formula  space group  case  method  cell volume per atom [Å³ per atom]  observed
ThMn2Co3  P6/mmm  -  OFR2  14.2  -
GaNb3O9  Pc  spin polarization neglected  DFT (r2SCAN)  11.7  -
HfTaC2  I4_1/amd  -  DFT (r2SCAN)  11.7  -
BaAlO(BO3)  Cccm  -  DFT (r2SCAN)  15.8  -
Ca5Sn2  Cccm  -  DFT (r2SCAN)  32.5  -
SmNbB4  P6/mmm  -  DFT (r2SCAN)  10.8  -
magnesium tantalate (MgTa2O6)  Pbcn  -  hybrid DFT (HSE06)  11.4  MgTa2O6 (P42/mnm): volume = 11.38 Å³/atom (diffraction)
TaNiOs  P21/m  -  DFT (r2SCAN)  14.3  -
Sr6CuAg  P-31c  -  DFT (r2SCAN)  46.0  -
Bi3ScS6  P2_1/m  -  hybrid DFT (HSE06)  25.3  -
IrAl3  P6_3/mmc  -  DFT-PBEsol  15.2  -
Nb2BN  Cmcm  -  DFT (r2SCAN)  11.0  -